Simulation summary

1. BiSb3S3Te3 (space group Cm): DFT-LDA calculated lowest direct bandgap 0.361 eV
2. tetragonal CaClPSr (110) surface (space group P4/mmm, tetragonal), 9.1 Å film: r2SCAN meta-GGA calculated lowest direct bandgap 1.161 eV
3. orthorhombic germanium(II) sulfide, two-dimensional (2D) nanosheet, 4 layers: DFT-LDA calculated lowest direct bandgap 1.278 eV; vs experimental value: bulk GeS (Pnma): smallest direct gap 1.6 eV (single crystal, room-temperature absorption)
4. MgCd4Se5 (space group R3m), (11-20) surface, 4.4 Å film: r2SCAN+D3(BJ) calculated lowest direct bandgap 2.453 eV
5. SnGeO4 (space group P-421m), (001) surface, 6.1 Å film: PBE0@PBE calculated lowest direct bandgap 3.841 eV
6. orthorhombic GaIn$_2$P$_3$ (010) surface (space group Imm2, orthorhombic), 6.1 Å film: HSE06@PBE calculated lowest direct bandgap 1.658 eV
7. monoclinic BiI$_2$SbSe$_2$ (space group P2$_1$/m, monoclinic): PBE+D4 calculated lowest direct bandgap 1.358 eV
8. tetragonal ordered Sn$_{0.5}$Si$_{0.5}$O$_2$ (space group P$\bar{4}$2$_1$m, tetragonal): HSE06@PBE calculated lowest direct bandgap 4.184 eV
9. polar orthorhombic zirconium oxide (100) surface, 8.0 Å film: HSE06@PBE calculated lowest direct bandgap 5.595 eV; vs experimental value: bulk ZrO2 (monoclinic, P21/c): smallest direct gap 5.3 eV (electron energy loss spectroscopy)
10. monoclinic Al$_2$B$_3$P$_5$ (010) surface (space group Cm, monoclinic), 6.8 Å film: HSE06@PBE calculated lowest direct bandgap 1.576 eV
11. orthorhombic ordered Hf$_{0.5}$Zr$_{0.5}$O$_2$ (space group Cmmm, orthorhombic): DFT (PBE) calculated lowest direct bandgap 3.663 eV
12. InN, (110) film, about 11 Å thick, with B for the outermost In: PBE0@PBE calculated lowest direct bandgap 1.600 eV
13. trigonal ordered In$_{0.5}$Ga$_{0.5}$Bi (11$\bar{2}$0) surface (space group P3m1, trigonal), 7.0 Å film: DFT (PBE) calculated lowest direct bandgap 0.698 eV
14. trigonal platinum disulphide (PtS$_2$) (space group P$\bar{3}$m1, trigonal), two-dimensional (2D) nanosheet, 2 layers: HSEsol calculated lowest direct bandgap 1.832 eV
15. Ta2O5 (space group Pmmn), (010) surface, 19.7 Å film: r2SCAN meta-GGA calculated lowest direct bandgap 2.297 eV; vs experimental value: bulk Ta2O5 (Amm2): band gap 4.0 eV (powder, diffuse reflectance)
16. monoclinic Br$_2$GeI$_2$Pb (space group P2/m, monoclinic), two-dimensional (2D) nanosheet, 2 layers: rVV10 calculated lowest direct bandgap 2.076 eV
17. AgInS2 (space group Pna21), (010) surface, 4.1 Å film: HSE06@PBE calculated lowest direct bandgap 3.188 eV; vs experimental value: bulk AgInS2 (Pna21): band gap 1.98 eV (300 K, polarized electroreflectance)
18. monoclinic thorium titanate (ThTi$_2$O$_6$) (space group C2/m, monoclinic), (010) surface, 3.8 Å film: r2SCAN meta-GGA calculated lowest direct bandgap 3.809 eV
19. monoclinic disilver carbonate (001) surface, 9.8 Å film: DFT (PBEsol) calculated lowest direct bandgap 1.289 eV
20. zircon-type BO$_4$Ta: DFT (PBE) calculated lowest direct bandgap 3.623 eV
21. β-cristobalite silicon(IV) oxide (110) surface (space group I$\bar{4}$2d, tetragonal), 5.3 Å film: DFT (PBE) calculated lowest direct bandgap 4.508 eV; vs experimental value: bulk SiO2 (P42/mnm): optical gap 8.75 eV (single crystal, 290 K, optical absorption threshold)
22. cubic CsKO (space group F$\bar{4}$3m, cubic): PBE+D3(BJ) calculated lowest direct bandgap 2.599 eV
23. Ge3SSeTe(11-20) slab (space group P3m1), thickness t = 9.9 Å: HSE06 hybrid DFT calculated lowest direct bandgap 0.938 eV
24. RbKCu2O4 (space group Amm2), (010) surface, 9.4 Å film: DFT (PBEsol) calculated lowest direct bandgap 0.886 eV